Simulation summary

Q: What does DFT-LDA give for ordered RuGe<sub>0.25</sub>Si<sub>0.75</sub> [R3] (remark: doubtful: it includes the strain energy of another functional's geometry)?
A: The formation energy from the elements is -0.55 eV atom⁻¹.

Task: estimate the WC result for Al<sub>3</sub>As<sub>2</sub>Sb [P3m1].
Answer: formation energy from the elements -0.32 eV atom⁻¹

Q: What does GGA-PBE give for ordered In<sub>0.5</sub>Al<sub>0.5</sub>As [P3m1]?
A: The formation energy from the elements is -0.33 eV atom⁻¹.

Task: estimate the r²SCAN result for Pt2S2SeTe [P3m1] (remark: doubtful: it includes the strain energy of another functional's geometry).
Answer: formation energy from the elements 0.08 eV atom⁻¹

Task: estimate the DFT-LDA result for PtSb<sub>2</sub> [P-3m1] (remark: doubtful: it includes the strain energy of another functional's geometry).
Answer: formation energy from the elements -0.26 eV atom⁻¹
Experimentally, PtSb2 (Pa-3) has a formation enthalpy of -161 kJ/mol, or -0.556 eV per atom (at 298 K, by direct synthesis calorimetry).

Q: What does DFT-LDA give for CoNiSi2 [P21]?
A: The formation energy from the elements is -0.68 eV atom⁻¹.

Q: What does PBE+D4 give for a two-dimensional structure of InS?
A: The formation energy from the elements is -0.54 eV atom⁻¹.

Q: What does r²SCAN give for SrPbTi<sub>2</sub>O<sub>6</sub> [I-42m] (remark: doubtful: it includes the strain energy of another functional's geometry)?
A: The formation energy from the elements is -3.03 eV atom⁻¹.